Calculated properties

[OFR2] W2CoCuAl4 [R-3m]: theoretical band-gap energy = 0.00 eV
[HSE06] Cu3Ni2Ru [Pm], +2% biaxial strain in the (010) plane, other dimensions held: theoretical band-gap energy = 0.00 eV
[DSH] digallium pentatelluride [I4/m], +3% uniaxial strain along [100], other dimensions held: theoretical band-gap energy = 1.73 eV [lab value: Ga2Te5 (I4/m): smallest direct gap 1.36 eV (film, optical absorption corrected for scattering)]
[HSE06+D3(BJ)] ErSeI [Pmmn], +0.5% biaxial strain in the (001) plane (remark: not the ground state; doubtful): theoretical band-gap energy = 2.87 eV
[HSE06+D3(BJ)] V2Pt3S6Se4 [P3m1]: theoretical band-gap energy = 0.00 eV
[HSEsol] Pd2InPb3 [Fmm2]: theoretical band-gap energy = 0.00 eV
[HSE06] Al4CuPtCa2 [Amm2], on the lattice of Ba2PtCuAl4: theoretical band-gap energy = 0.00 eV
[HSE06+D3(BJ)] C22H25Br2NO2S2Ge [P-1]: theoretical band-gap energy = 2.55 eV
[SCAN0] In2AlGaS4 [P1]: theoretical band-gap energy = 1.83 eV
[r²SCAN0] Ag2Al2S2TeSe [P1], P1 order with 67% unlike pairs: theoretical band-gap energy = 3.47 eV
[HSE06] cesium hexabromotellurate(IV) [Fm-3m], on the lattice of Cs2TeI6: theoretical band-gap energy = 3.14 eV
[HSE06] Ga7N3As3Sb [Imm2], +2% uniaxial strain along [100], other dimensions held: theoretical band-gap energy = 0.00 eV
[DD-RSH-CAM] orthorhombic indium(III) tungstate: theoretical band-gap energy = 8.63 eV
[r²SCAN] Pt3AuZn4 [P4/mmm], +0.5% uniaxial strain along [100]: theoretical band-gap energy = 0.00 eV
[vdW-DF2] ordered Cd0.25Hg0.75Te [R3m]: theoretical band-gap energy = 0.00 eV
[rev-vdW-DF2] VHf3S8 [R-3m]: theoretical band-gap energy = 0.00 eV